DFT results

V3Nb3Ge2Si in P-62m, at a pressure of 5 GPa by CHGNet 0.3.0 (machine-learned potential) → cell volume per atom 14.9 Å³ per atom
ZrTiIr in Imma, +1% biaxial strain in the (001) plane by PET-MAD-S 1.6 (machine-learned potential) → cell volume per atom 18.0 Å³ per atom
C2H6Ca in P2_1/c by rVV10 → cell volume per atom 9.2 Å³ per atom
MnRhCoSi in F-43m, -3% biaxial strain in the (001) plane by r2SCAN → cell volume per atom 11.9 Å³ per atom
Ge2SeTe in P4/mmm by PBEsol → cell volume per atom 23.7 Å³ per atom
SrPbO3 in Imma by r2SCAN → cell volume per atom 14.9 Å³ per atom [measured: SrPbO3 (Pnma): volume = 14.54 Å³/atom (diffraction)]
SrIr2P2 in I4/mmm, ε_[110] = +3%, uniaxial by PET-MAD-S 1.6 (machine-learned potential) → cell volume per atom 19.3 Å³ per atom
Cu2MoO4 in C2/c by r2SCAN → cell volume per atom 14.0 Å³ per atom
Ti7InN2 in Fm-3m by PBEsol → cell volume per atom 14.2 Å³ per atom
CdHgSSe in P3m1, -2.4% (0001) biaxial strain by PBEsol+D3(BJ) → cell volume per atom 25.9 Å³ per atom
TaNi3 in Pmmn, -1% (001) biaxial strain by EAM (force field) → cell volume per atom 11.8 Å³ per atom [measured: unstrained TaNi3 (Pmmn): volume = 12.22 Å³/atom (diffraction)]
Ti2FeIr2PdZn2 in P-4m2 by PET-OMat-S (machine-learned potential) → cell volume per atom 14.0 Å³ per atom
PbMgS2 in I-42d by PET-MAD-S 1.6 (machine-learned potential) → cell volume per atom 28.2 Å³ per atom
Rh5Cu2 in Immm, ε_[001] = +1.2%, uniaxial by PBEsol → cell volume per atom 13.0 Å³ per atom
Bi2Te3-type In2Te3, at a pressure of 1 GPa by rVV10 → cell volume per atom 31.4 Å³ per atom [measured: In2Te3 (F-43m) at ambient pressure: volume = 35.18 Å³/atom (diffraction)]
V2SSe3 in Pmn2_1, -1.5% (001) biaxial strain by rev-vdW-DF2 → cell volume per atom 18.8 Å³ per atom
Hf4Ru5Zn in P4/mmm by r2SCAN → cell volume per atom 16.2 Å³ per atom
In2Al5P3As4 in R3m, at a pressure of 1 GPa by GFN1-xTB (tight binding) → cell volume per atom 22.5 Å³ per atom
Ba2PtCuSb2 in P-6m2, -3% (0001) biaxial strain by r2SCAN → cell volume per atom 28.5 Å³ per atom
Sc8Ge4N in R-3m, at a pressure of 5 GPa by MACE-MPA-0 (machine-learned potential) → cell volume per atom 18.6 Å³ per atom
Rb2Al2BiAsH2 in Pm by PBEsol → cell volume per atom 25.5 Å³ per atom
Sr3WO6 in Fm-3m, at 3 GPa by PET-MAD-S 1.6 (machine-learned potential) → cell volume per atom 14.9 Å³ per atom
Ga3AlPAs3 in P3m1, -1% (10-10) biaxial strain by r2SCAN → cell volume per atom 21.8 Å³ per atom
δ-HfN by r2SCAN → cell volume per atom 11.6 Å³ per atom [measured: volume = 11.53 Å³/atom (diffraction)]